Relaxed structures from a DFT study of interstitial W in ZrO2 (P21/c)

They can include metastable forms and reference structures, such as a clean host or a free molecule. Learned potentials proposed many of the starting structures, and made any amorphous part.

A periodic cell (O48WZr24, charge +5, atomic moments summing to 0.9 μB), relaxed in r2SCAN with forces of up to 0.37 eV/Å left:
73
Lattice="6.0144 -5.2253 -5.2696 6.0144 5.2253 -5.2696 3.4302 0 10.5104" pbc="T T T"
Zr 10.524 -0.247 -7.205
O 8.601 0.772 -6.775
Zr 7.307 -2.818 -6.374
O 9.02 -1.519 -5.954
O 10.811 1.343 -5.529
O 6.28 3.943 -5.202
O 6.255 -1.256 -5.129
O 11.186 -1.076 -5.132
W 9.322 0.189 -4.972
O 8.158 -3.495 -4.489
O 8.123 1.599 -4.477
Zr 9.923 -2.615 -4.112
Zr 12.215 0.185 -3.727
O 8.59 -0.916 -3.559
Zr 6.628 0.162 -3.623
O 10.246 1.026 -3.202
O 5.444 -3.904 -2.84
O 5.247 1.333 -2.712
O 5.952 3.765 -2.628
O 10.917 -1.455 -2.531
O 5.78 -1.363 -2.491
O 7.656 0.829 -1.873
O 7.68 -4.382 -1.844
O 12.695 0.843 -1.823
O 2.512 0.946 -1.807
Zr 9.441 -0.256 -1.53
Zr 4.171 -0.202 -1.496
Zr 14.555 -0.213 -1.53
Zr 6.568 -2.827 -1.142
Zr 6.574 2.318 -1.119
O 8.239 -1.748 -0.876
O 8.197 3.493 -0.782
O 3.008 -1.706 -0.742
O 10.09 1.25 -0.203
O 4.941 1.318 -0.107
O 10.545 -1.282 0.093
O 5.409 -1.234 0.112
O 7.199 -3.475 0.772
O 7.276 1.714 0.796
O 12.38 1.733 0.931
Zr 8.998 -2.437 1.087
Zr 3.916 -2.243 1.121
Zr 9.01 2.811 1.093
Zr 1.01 0.205 1.438
Zr 11.164 0.144 1.463
Zr 6.17 0.184 1.538
O 12.94 -0.908 1.727
O 2.67 -0.895 1.841
O 7.842 -0.919 1.828
O 7.812 4.31 1.829
O 9.598 -3.884 2.506
O 4.537 1.201 2.535
O 9.739 1.325 2.505
O 10.172 -1.346 2.724
O 10.11 3.893 2.724
O 4.986 -1.495 2.77
O 6.878 0.855 3.431
Zr 8.585 -0.224 3.723
Zr 3.396 -0.244 3.775
Zr 5.645 2.342 4.144
Zr 10.737 2.472 4.1
Zr 5.706 -2.776 4.274
O 7.362 3.469 4.405
O 7.396 -1.746 4.487
O 9.22 -3.948 5.11
O 4.04 1.256 5.147
O 9.224 1.276 5.158
O 4.543 -1.281 5.39
O 6.379 1.715 6.046
Zr 8.104 2.759 6.249
Zr 8.097 -2.398 6.373
Zr 5.188 0.226 6.79
O 6.923 -0.868 7.108

A periodic cell (O48WZr24, charge +5, atomic moments summing to 0.9 μB), relaxed in r2SCAN with forces of up to 0.30 eV/Å left:
73
Lattice="6.0144 -5.2253 -5.2696 6.0144 5.2253 -5.2696 3.4302 0 10.5104" pbc="T T T"
O 8.528 0.947 -7.078
Zr 10.186 -0.204 -6.766
Zr 7.309 2.41 -6.375
O 9.021 -1.702 -6.007
O 10.955 1.315 -5.376
O 6.28 -1.282 -5.204
O 11.422 -1.238 -5.155
O 6.252 3.968 -5.129
O 8.118 -3.624 -4.477
O 8.161 1.726 -4.491
Zr 9.927 -2.253 -4.146
Zr 9.925 2.614 -4.114
Zr 7.021 0.204 -3.83
Zr 12.182 0.183 -3.732
Zr 6.633 -5.062 -3.627
O 8.684 -0.895 -3.426
O 5.447 1.327 -2.843
O 5.248 -3.893 -2.713
O 10.551 1.203 -2.735
O 5.96 -1.467 -2.632
O 10.999 -1.492 -2.5
O 5.782 3.865 -2.491
O 7.656 -4.394 -1.874
Zr 4.516 -0.248 -1.944
O 7.684 0.847 -1.847
O 12.893 0.856 -1.841
Zr 9.411 -0.244 -1.493
Zr 14.599 -0.224 -1.547
O 2.591 0.774 -1.51
Zr 6.573 -2.905 -1.118
Zr 6.566 2.397 -1.141
O 8.237 3.48 -0.875
O 8.196 -1.729 -0.779
O 3.003 -1.514 -0.684
O 4.796 1.339 -0.265
O 10.056 1.255 -0.122
O 10.557 -1.282 0.122
O 5.171 -1.077 0.133
W 3.303 0.19 0.303
O 7.277 -3.514 0.794
O 7.201 1.748 0.769
O 12.396 1.711 0.774
Zr 9.009 -2.415 1.094
Zr 8.997 2.789 1.088
Zr 6.196 0.184 1.542
Zr 11.202 0.226 1.521
O 2.577 -0.919 1.717
O 7.81 -0.919 1.832
O 12.935 -0.87 1.84
O 7.84 4.304 1.83
O 4.232 1.025 2.072
O 9.739 -3.901 2.506
O 9.6 1.342 2.508
O 4.902 -1.454 2.742
O 10.11 -1.333 2.726
O 10.169 3.88 2.723
O 6.684 0.845 3.445
Zr 3.428 -0.253 3.741
Zr 8.54 -0.212 3.741
Zr 5.645 -2.883 4.144
Zr 10.738 -2.757 4.102
Zr 5.704 2.448 4.272
O 7.361 -1.754 4.406
O 7.393 3.481 4.487
O 4.075 1.252 5.068
O 9.223 1.279 5.108
O 9.22 -3.948 5.157
O 4.53 -1.284 5.364
O 6.368 1.731 6.197
Zr 8.104 -2.462 6.251
Zr 8.097 2.83 6.372
Zr 5.152 0.144 6.732
O 6.923 -0.911 6.992
